First-principles data

HSE06 gives Ta2Au2C [R-3m] an elastic constant C33 of 306.3 GPa, an elastic constant C44 of 76.71 GPa, a Poisson's ratio (Hill average) of 0.362, a longitudinal speed of sound in a polycrystal of 4.127 km/s, a transverse speed of sound in a polycrystal of 1.920 km/s and an elastic Debye temperature of 259.1 K.

SevenNet-l3i5 (machine-learned potential) predicts that Cu2CdGeTe4 [I-4] (-1.5% biaxial strain in the (001) plane) has a volume of 29.3 Å³/atom.

SevenNet-0 (machine-learned potential) gives Ta4Hf5 [P-3m1] a lowest optical phonon at the zone centre (negative if imaginary) of 41.24 cm⁻¹.

MACE-MPA-0 (machine-learned potential) gives RhNi3 [Pmmn] (remark: without LO-TO splitting) a highest zone-center phonon of 251 cm-1.

r²SCAN gives gamma-MoC [P-6m2] (-0.75% biaxial strain in the (0001) plane) a lattice constant a of 2.889 Å, a lattice constant c of 2.826 Å, a density of 8.778 g/cm³, a mean distance to the nearest neighbour of 2.186 Å, a shortest distance from Mo to its first shell of neighbours of 2.186 Å and a longest distance from Mo to its first shell of neighbours of 2.186 Å. Experimentally, unstrained MoC (γ, WC type, P-6m2) has a = 2.9, c = 2.82 Å (phase in sintered diamond-Mo composite, X-ray diffraction). Experimentally, unstrained MoC (γ, hexagonal, P-6m2) has a density of 8.65 g/cm³.

LDA gives TiSn3S6Se2 [C2] (at 1.5 GPa) a volume of 21.6 Å³/atom.

HSE06 gives Ni5GaSe2 [I4/mmm] (-2% biaxial strain in the (001) plane) a computed band gap of 0.00 eV.

r2SCAN+rVV10 gives YGaI2Cl2 [P-1] (-1% biaxial strain in the (001) plane) a volume of 34.5 Å³/atom.

PET-OMAD-S (machine-learned potential) predicts that SrY2Se4 [P2/m] has a shear modulus (Hill average) of 25.85 GPa, a Young's modulus (Hill average) of 64.20 GPa, a Poisson's ratio (Hill average) of 0.242, a longitudinal speed of sound in a polycrystal of 4.012 km/s, a transverse speed of sound in a polycrystal of 2.341 km/s and an elastic Debye temperature of 250.9 K.

HSE06 gives Sr2Ca2Sb2Se [I4/mmm] (on the lattice of Sr2Ca2Sb2S) a mean distance to the nearest neighbour of 2.924 Å and a mean distance from the Se site to its 4 nearest neighbours of 2.595 Å.

HSE06 predicts that CsCuF6 [R-3] (on the lattice of CsAuF6) has a mean distance to the nearest neighbour of 1.946 Å and a mean distance from the Cu site to its 6 nearest neighbours of 1.754 Å.

LAK gives HfWTi3C5 [R3m] (at 4 GPa) a computed band gap of 0.00 eV.

r²SCAN gives HfTiRh6 [P4/mmm] (+2.4% biaxial strain in the (001) plane) a volume of 14.8 Å³/atom.

r²SCAN gives Cs2PdHgBr6 [I4/mmm] a median energy of the optical transitions of 3.327 eV.

HSE06 predicts that PbFCl-type lanthanum fluoride sulfide (-0.5% biaxial strain in the (001) plane) has a computed smallest direct gap of 2.152 eV. Measurements on unstrained LaSF (P4/nmm) find a band gap of 2.71 eV (powder, diffuse reflectance).

GGA-PBEsol gives InVO4 [Cmcm] (at 5 GPa) a computed smallest direct gap of 3.099 eV.

PET-OMat-S (machine-learned potential) gives ScTiCu [Cmmm] a lowest optical phonon at the zone centre (negative if imaginary) of 77.05 cm⁻¹.

BLYP predicts that Tl3GaAlSb5 [Imm2] (+0.8% biaxial strain in the (010) plane) has a density of states within about 0.2 eV of the Fermi level of 0.070 states/eV per atom.

rVV10 predicts that C6H12N2O8 [P-1] (remark: doubtful) has an electron effective mass of 5.51 m_e.

BEEF-vdW gives Mg2ScPd3 [P4/mmm] a lowest optical phonon at the zone centre (negative if imaginary) of 80.86 cm⁻¹.

GW (G0W0 from PBEsol) predicts that hcp Ru [P63/mmc] (-1.6% biaxial strain in the (0001) plane) has a density of states within about 0.2 eV of the Fermi level of 0.746 states/eV per atom and a mean Fermi velocity of 6.892 10⁵ m/s.

LAK gives Cd3PtGa3Ge2 [P-62m] (at 6 GPa) a volume of 18.7 Å³/atom.

r2SCAN+D3(BJ) predicts that Ta3SBr7 [Cm] (+1.5% uniaxial strain along [010]) has a volume of 25.3 Å³/atom.

r²SCAN gives AgCoRhF6 [P312] a volume of 14.0 Å³/atom.